{"compound": "triclinic C₇H₅Br₂NO₂", "space_group": "P1̄", "system": "[010] axis strained uniaxially by +2%", "method": "mBEEF", "theoretical band gap [eV]": 3.00}
{"compound": "trigonal Sn₂NiF₆ (tin nickel fluoride)", "space_group": "P3̄", "system": "antiferromagnetic order between adjacent (0001) planes", "method": "DFT-HSE06", "net spin moment [Bohr magnetons per atom]": 0.00}
{"compound": "rhombohedral SrPdCl₆ (strontium palladium chloride)", "space_group": "R3̄", "method": "DFT (LDA)", "remark": "without LO-TO splitting", "highest-frequency Γ mode without LO–TO splitting [1/cm]": 351}
{"compound": "LaLuAl2O6", "space_group": "P-3m1", "method": "DFT-r2SCAN", "theoretical direct gap Eg,dir [eV]": 4.360}
{"compound": "orthorhombic Mg₂PbSe₂Te", "space_group": "Cmc2₁", "method": "LAK", "remark": "doubtful: it includes the strain energy of another functional's geometry", "formation enthalpy [eV atom⁻¹]": -1.02}
{"compound": "orthorhombic CaN₆ (calcium nitride)", "space_group": "Fddd", "system": "-3.6% biaxial (100) strain at constant perpendicular cell length", "method": "DFT (LDA)", "electron band mass [m_e]": 0.80}
{"compound": "SrCo3V4O12", "space_group": "Im-3", "method": "DFT-r2SCAN", "density [g/cm3]": 5.507, "average nearest-neighbor distance ⟨dNN⟩ [Å]": 1.983, "lattice parameter a [Å]": 7.356, "mean distance between the strontium site and the 12 closest atoms [Å]": 2.626}
{"compound": "orthorhombic intermetallic Zr₄FeCu₃", "space_group": "Pmmm", "method": "DFT-r2SCAN", "remark": "doubtful: it includes the strain energy of another functional's geometry", "formation enthalpy [eV atom⁻¹]": -0.10}
{"compound": "trigonal Al₂CNTi₄", "space_group": "P3̄1m", "system": "15 GPa", "method": "DFT-r2SCAN", "mean atomic volume [Å³/atom]": 12.4}
{"compound": "Ag3AsO4", "space_group": "P-43n", "system": "at 8 GPa", "experimental value": "Ag3AsO4 (P-43n) at ambient pressure: volume 14.31 Å³/atom (diffraction)", "method": "DFT-PBEsol", "mean atomic volume [Å³/atom]": 13.2}
{"compound": "NaBiZr2O6", "space_group": "C2/m", "method": "DFT-PBEsol", "GH [GPa]": 31.26, "aggregate Young's modulus Y (VRH) [GPa]": 76.47, "Voigt-Reuss-Hill Poisson ratio ν_VRH": 0.223, "isotropic aggregate VP [km s⁻¹]": 4.132, "transverse acoustic velocity vT in polycrystalline form [km s⁻¹]": 2.467}
{"compound": "trigonal Cu₂SrSe₂ (copper strontium selenide)", "space_group": "P3̄m1", "method": "DFT-r2SCAN", "remark": "without LO-TO splitting", "highest-frequency Γ mode without LO–TO splitting [1/cm]": 187}
{"compound": "Cd3HgZn6S10", "space_group": "Pm", "method": "DFT-HSE06", "lattice parameter a [Å]": 6.850, "lattice parameter b [Å]": 3.958, "c lattice constant [Å]": 16.50, "density [g/cm3]": 4.688, "average nearest-neighbor distance ⟨dNN⟩ [Å]": 2.386, "conventional unit cell angle β [°]": 97.96}
{"compound": "Ta4Ru2NiAl9", "space_group": "P4mm", "method": "PET-OMat-S (machine-learned potential)", "formation enthalpy [eV atom⁻¹]": -0.24}
{"compound": "monoclinic AuCoIn₆NiPd", "space_group": "Pm", "system": "(001) in-plane biaxial strain of +1.5%", "method": "DFT-r2SCAN", "longest In–neighbour distance in the first coordination sphere [Å]": 3.439, "(001) out-of-plane strain [%]": -1.305}
{"compound": "trigonal HfZrVSe₆ (hafnium zirconium vanadium selenide)", "space_group": "P312", "method": "r2SCAN+rVV10", "mean atomic volume [Å³/atom]": 23.8}
{"compound": "monoclinic Ge₂HfNb₃Si₂", "space_group": "Pm", "system": "under +1.2% shear between [001] and [010]", "method": "DFT-PBEsol", "theoretical band gap [eV]": 0.00}
{"compound": "tetragonal intermetallic V₃W₂Al", "space_group": "P4/mmm", "method": "DFT-HSE06", "minimum optical phonon frequency ω_min at the Γ point (imaginary modes negative) [1/cm]": 104.7}
{"compound": "tetragonal intermetallic Ru₃Co₂", "space_group": "I4/mmm", "system": "+2.4% strain along the [001] axis, no transverse cell relaxation", "method": "DFT-r2SCAN", "remark": "doubtful: it relaxed to a cell whose proportions differ from the given one's by over 8%", "average DOS within approximately ±0.2 eV of the Fermi level [states/eV per atom]": 1.028, "spin polarization around the Fermi energy [%]": -23.63, "largest on-site spin moment [μ_B]": 2.071, "orbital part of the moment on the most strongly magnetic element [μ_B]": 0.083, "strain energy per atom [meV atom⁻¹]": 7.925, "σ_uniaxial (tensile > 0) [GPa]": 7.933}
{"compound": "monoclinic Pb₂SnHgSe₄ (lead tin mercury selenide)", "space_group": "P2/m", "method": "MACE-MPA-0 (machine-learned potential)", "K0 [GPa]": 46}
{"compound": "W2Cu5Pt7Pd2", "space_group": "I-42m", "method": "EAM (force field)", "K0 [GPa]": 217}
{"compound": "trigonal intermetallic Ta₂W₃Co₄", "space_group": "P3̄m1", "system": "at the lattice parameters of Ta₂W₃Mo₄", "method": "DFT-PBEsol", "average DOS within approximately ±0.2 eV of the Fermi level [states/eV per atom]": 0.833, "spin polarization around the Fermi energy [%]": 10.59, "largest on-site spin moment [μ_B]": 1.555}
{"compound": "rhombohedral LaNi₂TaO₆ (lanthanum nickel tantalum oxide)", "space_group": "R3", "method": "DFT-PBEsol", "remark": "without LO-TO splitting", "highest-frequency Γ mode without LO–TO splitting [1/cm]": 689}
{"compound": "trigonal Cd₂Al₂Te₅ (cadmium aluminum telluride)", "space_group": "P3̄m1", "method": "r2SCAN+D3(BJ)", "mean atomic volume [Å³/atom]": 30.7}
{"compound": "EuNiSi3", "space_group": "I4mm", "method": "DFT-PBEsol", "remark": "doubtful: the average over energy may be far from the value at the Fermi level itself, and can even change the other way", "average DOS within approximately ±0.2 eV of the Fermi level [states/eV per atom]": 0.497, "spin polarization around the Fermi energy [%]": 44.20}
{"compound": "orthorhombic ordered Sn₀.₃₇₅Si₀.₆₂₅", "space_group": "Pmm2", "method": "PET-OMAD-S (machine-learned potential)", "mean atomic volume [Å³/atom]": 24.9}
{"compound": "rhombohedral La₂CdPtO₆ (lanthanum cadmium platinum oxide)", "space_group": "R3̄", "system": "[11̄00] axis strained uniaxially by +1.2%", "method": "evGW@r2SCAN", "theoretical direct gap Eg,dir [eV]": 4.086}
{"compound": "OF2", "space_group": "I41/amd", "system": "at 0.5 GPa", "method": "TM", "theoretical band gap [eV]": 3.04}
{"compound": "tetragonal intermetallic TiNi₄Al₅", "space_group": "P4/mmm", "system": "+2% biaxial (001) strain at constant perpendicular cell length", "method": "DFT-r2SCAN", "average nearest-neighbor distance ⟨dNN⟩ [Å]": 2.542, "shortest Al nearest-neighbour distance [Å]": 2.504, "longest Al–neighbour distance in the first coordination sphere [Å]": 2.512}
{"compound": "MgCd2ZnTe4", "space_group": "P3m1", "method": "DFT-r2SCAN", "formation enthalpy [eV atom⁻¹]": -0.67}
{"compound": "tetragonal intermetallic IrCuZnGa", "space_group": "I4̄m2", "system": "(001) in-plane biaxial strain of +2.4%", "method": "DFT-PBEsol", "average DOS within approximately ±0.2 eV of the Fermi level [states/eV per atom]": 0.342, "mean Fermi velocity ⟨vF⟩ [10⁵ m/s]": 7.065, "strain energy per atom [meV atom⁻¹]": 5.932, "average in-plane stress (σxx + σyy)/2 (tensile > 0) [GPa]": 2.688}
{"compound": "Ti2TaV3C4", "space_group": "P-3m1", "system": "at 4 GPa", "method": "DFT-PBEsol", "mean atomic volume [Å³/atom]": 11.1}